First-principles data

Formula	Space group	Case	experiment	Functional	Remark	Result
Fe3Mn	P-6m2	-	-	DFT (r2SCAN)	-	N(E) within ~0.2 eV of E_F 1.157 states/eV per atom; ⟨v_F⟩ 3.267 10⁵ m/s
ordered HfVGe0.5Si0.5	P4mm	-	-	DFT-PBE	-	cell parameter a 3.681 Å; unit-cell parameter c 7.225 Å; crystallographic density D_x 9.489 g/cm3; nearest-neighbor distance averaged over all atoms 2.615 Å
In4NPSb2	Pmm2	-	-	DFT-PBEsol	-	theoretical band-gap energy 0.0 eV
Fe2NiPt	P4/mmm	-	-	DFT (r2SCAN)	-	net magnetization 1.8 μ_B/atom
BiFe2LaO6	R32	ferromagnetic configuration	-	DFT-PBEsol	-	volume per atom 11 A^3/atom
Ni4P10Pb	R3m	-	-	DFT-PBE	-	volume per atom 17 A^3/atom
Ge3PdPt3Si	Pm	(010) in-plane biaxial strain of +1.6%	-	PW91	-	N(E) within ~0.2 eV of E_F 0.259 states/eV per atom
AlP	Pa-3	constrained to the AlAs lattice	unstrained AlP (F-43m): smallest direct gap 3.56 eV (300 K)	r2SCAN+D3(BJ)	-	theoretical smallest direct gap 1.338 eV
D022 NbAl3	I4/mmm	-	-	SevenNet-0 (machine-learned potential)	-	volume per atom 16 A^3/atom
WMoS3Se	P3m1	-	-	PBE+D3(BJ)	-	volume per atom 18 A^3/atom
K2CdSe2O6	R-3m	+0.5% biaxial strain in the (0001) plane	unstrained K2CdSe2O6 (R-3m): volume 16.14 Å³/atom (298 K, diffraction)	DFT-PBE	-	volume per atom 17 A^3/atom
GaGe2SbTe5	P3m1	(0001) in-plane biaxial strain of -1.5%	-	rev-vdW-DF2	-	ε_⊥ (normal to the (0001) plane) 1.616 %
ordered W0.5Mo0.5Se2	-	sheet, strained +2% along both in-plane axes	-	Stillinger-Weber (force field)	without LO-TO splitting	highest optical phonon frequency at Γ 392 cm⁻¹
ZrGeO4	I-4m2	-	-	GW (G0W0 from PBE)	-	theoretical smallest direct gap 5.233 eV
NiPd	R-3m	initial space group R-3m	-	DFT-PBE	-	N(E) within ~0.2 eV of E_F 1.580 states/eV per atom; ⟨v_F⟩ 2.593 10⁵ m/s; spin polarization ratio near the Fermi energy -68.76 %; maximum local spin moment 0.801 μ_B
Ta2O5	Cmmm	+2% biaxial strain in the (100) plane	unstrained Ta2O5 (phase not stated): electronic permittivity 4.84 (from refractive index squared), refractive index 2.28 (at 400 nm)	DFT-PBEsol	-	lowest optical-branch frequency at the BZ center (negative for an imaginary mode) -176.4 cm⁻¹; ⟨ε_∞⟩ 5.599; long-wavelength refractive index n_∞ averaged over polarisation directions 2.366
As2FeMo	Pmn2_1	(100) in-plane biaxial strain of -1.5%	-	DFT-PBE	-	volume per atom 15 A^3/atom
NiPtSi4Ti2	Pm	(001) in-plane biaxial strain of +0.5%	-	DFT (LDA)	-	cell parameter a 5.330 Å; unit cell dimension b 3.637 Å; unit-cell parameter c 5.874 Å; crystallographic density D_x 6.736 g/cm3; nearest-neighbor distance averaged over all atoms 2.378 Å; shortest Ni–neighbor distance in the first coordination shell 2.261 Å
clinocervantite (O2Sb)	-	under uniaxial strain of -0.8% in the [001] direction	unstrained O2Sb (C2/c): volume 12.66 Å³/atom (diffraction)	DFT-PBEsol	-	volume per atom 13 A^3/atom
Zr2Nb6C3N5	P3m1	-3% biaxial strain in the (0001) plane	-	DFT-PBE	doubtful	strain-induced change in total energy 35.10 meV/atom
S2V	-	sheet, strained -2.4% along both in-plane axes	-	DFT (r2SCAN)	doubtful	net magnetization 0.2 μ_B/atom
Ag7InO4	R-3m	-	-	MACE-MPA-0 (machine-learned potential)	doubtful: it relaxed to a cell whose proportions differ from the given one's by over 8%	enthalpy of formation -0.2 eV atom⁻¹
MgO3Zn2	Imm2	(001) in-plane biaxial strain of -0.8%	MgO3Zn2 (alloy, P63mc): band gap 3.99 eV (film, optical transmission)	PBE+U	-	theoretical smallest direct gap 2.004 eV
WGe2SiO8	Immm	-	-	DFT (LDA)	-	theoretical band-gap energy 0.0 eV